Calculations on tetragonal BeZnGeSiAs4 (space group I-4, no. 82) with DFT-PBEsol yield an elastic Debye temperature of 380.9 K.

Calculations on Ag2Al2SSe3 (space group C2) with SOGGA11 yield a mean electronic relative permittivity of 6.250 and a long-wavelength refractive index (mean over directions) of 2.500.

With M05-2X, we obtain for monoclinic NaAuBaTeSe (space group P2, no. 3) a calculated band gap of 4.98 eV.

Calculations on rhombohedral LuCdPO (space group R-3m, no. 166) (lattice parameters set to LuZnPO values) with TASK yield a calculated band gap of 1.39 eV.

With HSE06+D3, we obtain for monoclinic bismuth sulfobromide (BiSBr) (space group P21/m, no. 11) (-1.6% (100) biaxial strain) a lowest optical phonon at the zone centre (negative if imaginary) of 39.89 cm⁻¹.

With optB86b-vdW, we obtain for Cu (space group Fm-3m) (+2% uniaxial strain along [110]) a volume of 11.8 Å³/atom. Experimentally, unstrained Cu (Fm-3m) has a volume of 11.81 Å³/atom (diffraction).

Calculations on tetragonal CdGeBi2 (space group I-42d, no. 122) with r²SCAN+SOC yield a density of states within about 0.2 eV of the Fermi level of 0.136 states/eV per atom.

With DFT-r2SCAN, we obtain for tetragonal Cs2BiOF5 (space group I4mm, no. 107) a density of 4.785 g/cm³, a mean distance to the nearest neighbour of 2.289 Å, a lattice constant a of 6.504 Å and a mean distance from the Bi site to its first shell of neighbours of 1.932 Å.

Calculations on thortveitite-type Sc2Ge2O7 (space group C2/m) (-1.5% biaxial strain in the (100) plane) with rigid-ion Morse (force field) yield an energy relative to the unstrained cell of 4.667 meV/atom and a mean in-plane stress, positive in tension of -3.988 GPa.

With DFT-r2SCAN, we obtain for 4H-silver (+1.2% [11-20] uniaxial strain) (remark: without LO-TO splitting) a highest zone-center phonon of 168 cm-1.

With TM, we obtain for tetragonal Nb3V3Al2 (space group I4mm, no. 107) (remark: doubtful: the cell isn't fully relaxed) a formation energy of -0.13 eV/atom.

Calculations on trigonal ordered Rb0.5Li2.5Bi (space group P3m1, no. 156) with PBEsol+D3(BJ) yield a formation energy of -0.50 eV/atom.